Formula, Symmetry, System, experimental value, Functional, Remark, Result
BiTiZn, I4/mmm, -, -, HSE, -, bulk modulus B 74 GPa
AlAsInSb, Pmm2, -1.2% equibiaxial strain in (100), -, GW (G0W0 from HSE06), -, computed bandgap energy 1.25 eV
chalcopyrite silver gallium disulfide, I-42d, under uniaxial strain of -1.5% in the [001] direction, unstrained AgGaS2 (I-42d): volume = 21.15 Å³/atom (diffraction), WC, -, atomic volume 21.2 Å^3/atom
AsAuPt6, Fm-3m, -, -, PET-OMat-S (machine-learned potential), -, atomic volume 16.0 Å^3/atom
C6Si5Sn, P3m1, -, -, PET-OMat-S+D3(BJ) (machine-learned potential), -, bulk modulus B 195 GPa
strontium hexafluorozirconate, Fm-3m, -, -, HSE, -, atomic volume 21.8 Å^3/atom
B4TaV, P6/mmm, 1/1 superlattice, -, r²SCAN, -, electron mean free path λ (300 K) 7.099 nm
Bi2BrISe2, Pm, under uniaxial strain of +0.8% in the [001] direction, -, HSE06+D3, -, a-axis lattice constant 6.635 angstrom; b lattice parameter 4.189 angstrom; c-axis lattice parameter 7.498 angstrom; theoretical density 6.238 g/cm^3; ⟨dNN⟩ 2.899 angstrom; minimum distance from I to its nearest neighbors 3.227 angstrom
TiNb2Mo3, P4/mmm, -, -, HSE, doubtful: it includes the strain energy of another functional's geometry, heat of formation -0.07 eV/atom
Cs3HO4Se, P-43m, -, -, MACE-MPA-0 (machine-learned potential), -, atomic volume 26.0 Å^3/atom
P4Ru6Zr, P-6m2, -, -, r²SCAN, -, density of states within about 0.4 eV of the Fermi energy 0.354 states/eV per atom
InLiMoOs, F-43m, -, -, HSE12s, -, density of states within about 0.2 eV of the Fermi energy 0.025 states/eV per atom; GH 50.10 GPa; Hill-averaged Young's modulus 138.6 GPa; C11 273.1 GPa; C12 159.0 GPa; C44 45.94 GPa
La2N2Zn, I4/mmm, -, -, GGA-PBEsol, -, "bulk resistivity × MFP, basal plane 20.49 10⁻¹⁶ Ω m²; out-of-plane (c-axis) ρλ product 9.925 10⁻¹⁶ Ω m²; Poisson's ratio from the Hill-averaged bulk and shear moduli 0.253; speed of sound (longitudinal, polycrystalline) 5.236 km/s; transverse elastic wave velocity in the polycrystal 3.012 km/s; θD from the mean sound velocity 383.6 K"
CuMgPdY, F-43m, -, -, HSE, -, computed bandgap energy 0.00 eV
CHf2Sn, R3m, -, -, GGA-PBEsol, -, atomic volume 17.0 Å^3/atom
BaN8OSi6, Imm2, -, -, GGA-PBEsol, -, static relative permittivity 13.9
AsGa3InPSb2, Pmm2, -, -, LDA, -, atomic volume 25.5 Å^3/atom
rock salt thorium nitride, -, -, volume = 17.01 Å³/atom (diffraction), GGA-PBEsol, -, atomic volume 16.8 Å^3/atom
Al4AsB2Sb5, P3m1, applied [0001]–[1-100] shear of +4.5%, -, M06-HF, -, computed smallest valence-to-conduction band gap at the same k-point 4.754 eV
epsilon-cobalt monosilicide, -, under uniaxial strain of +1.2% in the [110] direction, "unstrained CoSi (B20 cubic, P213): highest zone-centre phonon = 423.4 cm⁻¹ (single crystal, 40 K, inelastic neutron scattering)", GGA-PBEsol, without LO-TO splitting, highest-frequency Γ mode without LO–TO splitting 438 cm-1
As4BaSn4Sr, P2/m, using the BaSrGe4As4 cell parameters, -, rVV10, -, computed bandgap energy 0.00 eV
ordered SrSe0.25S0.75, Pm-3m, -, -, GGA-PBEsol, -, heat of formation -2.15 eV/atom
In3AlO6, R3, -, -, r²SCAN, doubtful, hole effective mass mh* harmonically averaged over directions 2.751 m_0
AlCdSbTe, R3m, using the ZnAlSbTe cell parameters, -, TPSSh, -, computed smallest valence-to-conduction band gap at the same k-point 2.317 eV
Ba2Zn3Al, Cm, -, -, PBEsol+D3(BJ), -, density of states within about 0.2 eV of the Fermi energy 0.702 states/eV per atom
CV2, P-3m1, under uniaxial strain of -1.2% in the [11-20] direction, -, PET-MAD-S 1.6 (machine-learned potential), without LO-TO splitting, highest-frequency Γ mode without LO–TO splitting 708 cm-1
Ga5YZn, P4/mmm, -, -, LDA, -, heat of formation -0.30 eV/atom
AlInMgSe4, I-4, -, -, optB88-vdW, -, computed bandgap energy 1.79 eV
Cu2FeI4, I-42m, -, -, HSE, -, heat of formation -0.56 eV/atom
Ir2RhTa3Zr6, Cmmm, +0.75% equibiaxial strain in (100), -, r²SCAN, without LO-TO splitting, highest-frequency Γ mode without LO–TO splitting 211 cm-1
Ge3PbC4, Pm, -, -, PET-OMAD-S (machine-learned potential), -, heat of formation 0.88 eV/atom
Cu2P2Zr, P-3m1, -, -, PET-OMAD-S (machine-learned potential), -, atomic volume 15.0 Å^3/atom